* BaAlSnH, (11-20) film, about 11 Å thick (on the ordered crystal's own axes): HISS calculated direct gap E_g,dir 0.984 eV
* Co4Ni (Immm), (010) surface, 3.5 Å film: HSE12s calculated band gap E_g 0.00 eV
* Ca2GaSi (Amm2): PBEsol average volume per atom 24.5 Å³ per atom
* Hf2Zr4FeSn2 (Amm2): r²SCAN+rVV10 density of states within about 0.4 eV of the Fermi energy 0.888 states/eV per atom, enthalpy of mixing ΔH_mix from the P-62m end members Zr6FeSn2 and Hf6FeSn2 24.64 meV/atom
* HfV6Ge6 (P6/mmm), W-for-vanadium substitution (W_V), 1 out of 18: rVV10 (remark: doubtful: it includes the strain energy of another functional's geometry) substitutional energy 1.01 eV
* BiFeAl2O6 (R3): r2SCAN (remark: not the ground state) maximum local spin moment 4.036 μ_B
* AgGa2Se4 (P-42m), Cd-for-Ag substitution (CdAg), 1 out of 4: PBEsol density of states within about 0.4 eV of the Fermi energy 0.383 states/eV per atom
* ilmenite-type lithium niobate, Ir-for-Nb substitution (IrNb), 1 out of 8: r²SCAN0 (remark: doubtful) calculated largest E_g near the Fermi energy 2.709 eV [observed: undoped LiNbO3 (R3c): band gap 3.97 eV (optical absorption edge)]
* K2LiGaAs2 (Cmce), (110)-oriented surface, film thickness 4.8 Å: r²SCAN+rVV10+SOC valence band maximum below the vacuum level 3.18 eV
* InGa5Sb6 (P3m1), neutral Ga vacancy (VGa) (site 5 of 5), 36-atom supercell: BLYP (remark: doubtful: the moment doesn't fit the electron count, so bands are partly filled on this k-mesh) total spin moment m_s of the cell 0.557 μ_B, maximum local spin moment 0.052 μ_B
* MgAg12Sn3 (P4/mmm): r2SCAN density of states within about 0.4 eV of the Fermi energy 0.299 states/eV per atom
* BaSc2Pt2 (I4/mmm), neutral Sc vacancy (VSc), 25-atom cell, chemical potentials of the pure elements: SG4 (remark: doubtful: it includes the strain energy of another functional's geometry) formation energy 1.95 eV
* BaPt2As (I-42d), (110)-oriented surface, film thickness 7.3 Å: PBEsol γ_surf 0.89 J/m^2
* AgCuAl4 (P3m1), (11-20)-oriented surface, film thickness 5.7 Å: r²SCAN+rVV10 (remark: doubtful: the cells may differ in a second way, such as a distortion that only some of them made, so their differences needn't come from the stated change) work function Φ 4.36 eV
* Cd2ZnSSe2 (P3m1): PET-OMat-S (machine-learned potential) average volume per atom 26.5 Å³ per atom
* ordered Hf0.5Ti0.5Rh3 (P4/mmm), neutral Hf vacancy (VHf), 32-atom supercell: r2SCAN density of states within about 0.4 eV of the Fermi energy 0.915 states/eV per atom
* β-barium hexafluorozirconate, (110)-oriented surface, film thickness 12.6 Å: HSE03 calculated direct gap E_g,dir 8.249 eV
* La3Bi7, film, in (010) orientation,, around 13 angstroms thick, outermost bismuth swapped out for antimony: r2SCAN density of states within about 0.2 eV of the Fermi energy 0.499 states/eV per atom
* Si2CN4 (Pc), Se-for-Si substitution (SeSi), 1 out of 8: LDA substitutional energy 6.44 eV
* Cd7HgS2Se6 (P3m1), neutral S vacancy (VS) (next to 4 Cd), 32-atom supercell: r²SCAN+D3(BJ) calculated largest E_g near the Fermi energy 1.353 eV, calculated energy gap between occupied and unoccupied states 1.353 eV
* RhAuIn4 (P4/mmm): HSEsol density of states within about 0.2 eV of the Fermi energy 0.380 states/eV per atom
* LaOH (F-43m), N substituting for O, 1 in 8: r2SCAN total spin moment m_s of the cell 1 μ_B, maximum local spin moment 0.704 μ_B
* Ba2SrAlO (P4/mmm): PBEsol+D3 (remark: doubtful: the cell and its end members may not have kept one structure) enthalpy of mixing ΔH_mix from the Pm-3m end members Ba3AlO and Sr3AlO 0.644 meV/atom
* GaB3N3P (P3m1): r2SCAN calculated band gap E_g 0.96 eV